First-principles data

Formula	Symmetry	System	Theory	Result	experiment
Pr2Mn2O3Se2	I4/mmm	-	DFT (r2SCAN)	atomic volume 18 Å3/atom	-
Tc2CoBe3	P63/mmc	-	DFT (r2SCAN)	volumetric mass density 7.80 g cm⁻³; formation energy with respect to competing phases -9 meV per atom; cohesion energy 5.11 eV per atom; density of states at the Fermi level 0.48 per eV per atom	-
thallium bismuth sulfide	R-3m	-	optB86b-vdW	magnetic moment per atom 0.0 μ_B/atom	-
tetragonal calcium titanium oxide perovskite	-	-	r2SCANh	E_f -3.5 eV per atom	CaTiO3 (Pnma): formation enthalpy -3.4422 eV/atom (298 K)
LiLuO2	I4_1/amd	-	r2SCAN+D3	magnetic moment per atom 0.0 μ_B/atom	-
Co4ZnAl3	Im-3m	compare: mixture	RPBE	bandgap computed using the RPBE functional 0.00 eV	-
disodium dichromate	C2	-	DFT-PBE	volumetric mass density 1.54 g cm⁻³; formation energy with respect to competing phases 31 meV per atom; cohesion energy 4.80 eV per atom	Na2Cr2O7 (P-1): density 2.52 g/cm³ (286 K), cohesive energy 4730.6 kJ/mol (enthalpy of atomisation at 298 K)
bronze-phase titania	-	-	DD-r2SCANH	calculated electronic band gap 4.8 eV	band gap 3.0 eV (TiO2 (B), n-type)
europium(II) sulfate	P2_1/m	-	a learned potential, which relaxed it where DFT didn't	equilibrium volume predicted by a machine-learned interatomic potential 12.68 Å3/atom; ML-potential formation energy at its own relaxed geometry -2.488 eV per atom; energy relative to competing phases after MLIP-only relaxation 39 meV per atom	-
Yb2Pt2Br	R-3m	-	DFT (r2SCAN)	E_f -1.3 eV per atom	-
K2LiFe3Se4	C2/c	-	DFT (r2SCAN)	maximum local magnetic moment 3.24 Bohr magnetons; magnetization 0.00 T; ferromagnetic stabilization energy relative to the lowest competing magnetic order -42 meV per magnetic atom	-
CdI2-type vanadium diiodide	P-3m1	-	DFT (r2SCAN)	volumetric mass density 4.95 g cm⁻³; cohesion energy 3.26 eV per atom	density 5 g/cm³ (273 K), cohesive energy 3.4 eV per atom (heats of formation)
PH3S	P-1	-	r2SCAN+D4	atomic volume 15 Å3/atom	-
Cr5GaGe2	I4/mcm	-	DFT (r2SCAN)	E_f -0.1 eV per atom	-
UPtAs	P-3m1	pH: 7	a Pourbaix diagram (r2SCAN, with tabulated energies of ions and oxides)	energy above the Pourbaix hull at pH = 7 and E = 0 V 1.22 eV per atom; mole fraction of constituent elements other than O and H leached or evolved as gas at 0 V, pH 7 0.0 %; Pilling–Bedworth ratio for the O-containing solids formed at pH 7 and 0 V 0.6	-
Cs5MnOS3	P-1	-	DFT-PBE	atomic volume 38 Å3/atom	-